1. MnZnSc4Se8 (space group F-43m): B3LYP net magnetization 0.36 Bohr magnetons per atom
2. Co2IrMoO8 (space group C2/m, no. 12): PBE+U cell volume per atom 12.7 Å³/atom
3. MgAg2SiTeSe3 (space group Cm, no. 8): WC effective mass of electrons 0.10 m0
4. La5As4Bi (space group R-3m, no. 166): SevenNet-l3i5 (machine-learned potential) cell volume per atom 31.0 Å³/atom
5. Mn3B7O13Br (space group F-43c), spins up-up-down: PBEsol+U net magnetization 0.21 Bohr magnetons per atom
6. C4H6N2O4 (space group P-1), at 3 GPa: r2SCAN+D3(BJ) cell volume per atom 7.7 Å³/atom; vs experimental value: C4H6N2O4 (P-1) at ambient pressure: volume 9.08 Å³/atom (150 K, diffraction)
7. Ta2Nb9 (space group C2/m, no. 12): DFT (LDA) DOS within ~0.4 eV of EF 1.419 states/eV per atom
8. Nb2Co3Al (space group P4/mmm, no. 123), (110) plane strained biaxially by +3%: DFT (r2SCAN) DOS within ~0.2 eV of EF 0.837 states/eV per atom, energy relative to the unstrained structure 17.58 meV per atom, average in-plane stress (σxx + σyy)/2 (tensile > 0) 7.153 GPa
9. Al8N4AsP3 (space group Cm, no. 8): hybrid DFT (HSE06) shortest N–neighbor distance in the first coordination shell 1.903 Å, longest N–neighbour distance in the first coordination sphere 2.027 Å
10. CSi4 (space group Imm2, no. 44), ε_biax = +4.5% in the (001) plane, all other strains zero: DFT (r2SCAN) mean nearest-neighbour distance 2.109 Å, shortest C–neighbor distance in the first coordination shell 1.962 Å, longest C–neighbour distance in the first coordination sphere 2.110 Å
11. CoCu4In (space group F-43m, no. 216), (001) plane strained biaxially by +1.6%: SevenNet-0 (machine-learned potential) cell volume per atom 13.6 Å³/atom
12. Al4Bi2SeS (space group I-4m2, no. 119): DFT-PBEsol formation energy -0.18 eV/atom
13. Y2TaN3O (space group Immm, no. 71): MACE-MPA-0 (machine-learned potential) formation energy -1.77 eV/atom
14. EuNiCd4 (space group Cmcm, no. 63): PBE+U unit-cell parameter a 4.401 Å, unit cell dimension b 16.71 Å, c-axis lattice parameter 7.631 Å
15. Fe3Ni4 (space group R3): EAM (force field) compression modulus 145 GPa
16. RhGeS (space group P2_1/c, no. 14): hybrid DFT (HSE06) calculated electronic band gap 0.23 eV
17. LaZn5 (space group F-43m, no. 216): hybrid DFT (HSE06) cell volume per atom 19.3 Å³/atom; vs experimental value: LaZn5 (P6/mmm): volume 18.36 Å³/atom (296 K, diffraction)
18. LiScTe2 (space group Imm2, no. 44): DFT (r2SCAN) ρ_calc 4.922 g/cc, mean nearest-neighbour distance 2.885 Å
19. MnZrO3 (space group R3c), +1.5% biaxial strain in the (0001) plane: LDA+U maximum local spin moment 4.109 Bohr magnetons
20. BaTa4S6 (space group P4/mmm): SevenNet-0 (machine-learned potential) cell volume per atom 19.9 Å³/atom
21. AuPbBi (space group P3m1, no. 156), (0001) plane strained biaxially by +1%: PET-OMat-S (machine-learned potential) cell volume per atom 30.8 Å³/atom
22. FePtNi4 (space group Cmmm), +4.5% biaxial strain in the (100) plane: DFT-PBEsol net magnetization 0.97 Bohr magnetons per atom
23. NiAl (space group Pmmn, no. 59): SevenNet-0 (machine-learned potential) cell volume per atom 12.1 Å³/atom; vs experimental value: NiAl (Pm-3m): volume 11.96 Å³/atom (diffraction)
24. Co2Pt3Ni3 (space group Pm, no. 6): DFT (r2SCAN) mean bond length between the Pt site and its 12 nearest neighbours 2.632 Å
25. TaPtSi (space group F-43m, no. 216): r2SCAN+rVV10 DOS within ~0.2 eV of EF 1.183 states/eV per atom, mean Fermi velocity ⟨vF⟩ 2.696 10⁵ m/s, energy difference ΔE with respect to the Pnma phase 412.6 meV per atom
26. C20H20S2 (space group P-1), at 2 GPa: rVV10 (remark: without LO-TO splitting) highest-frequency Γ mode without LO–TO splitting 3138 1/cm
27. Y2GaAl (space group P4/mmm): DFT-PBEsol ρ_calc 5.118 g/cc, mean nearest-neighbour distance 3.060 Å, unit-cell parameter a 3.538 Å, c-axis lattice parameter 7.116 Å, mean bond length between the Ga site and its 8 nearest neighbours 3.050 Å
28. Ag3TaSSe3 (space group R3m, no. 160): PET-OMat-S (machine-learned potential) wavenumber of the lowest-lying optical phonon at the Brillouin zone centre (negative if imaginary) 40.27 1/cm
29. ScNi2TaO6 (space group R3, no. 146): CAM-B3LYP elastic Debye temperature θD 553.0 K
30. alpha-cristobalite GeO2, under +1.2% shear between [100] and [001]: DFT (r2SCAN) mh* (harmonic average over directions) 2.642 m0, energy relative to the unstrained structure 0.303 meV per atom, shear stress 0.526 GPa
31. C18H10I2N2O4 (space group P2_1/c, no. 14): rVV10 mean distance between the I site and its first-shell neighbors 2.120 Å
32. Na6Si2O7 (space group P2/c, no. 13), (001) plane strained biaxially by -1%: DFT (r2SCAN) mh* (harmonic average over directions) 6.906 m0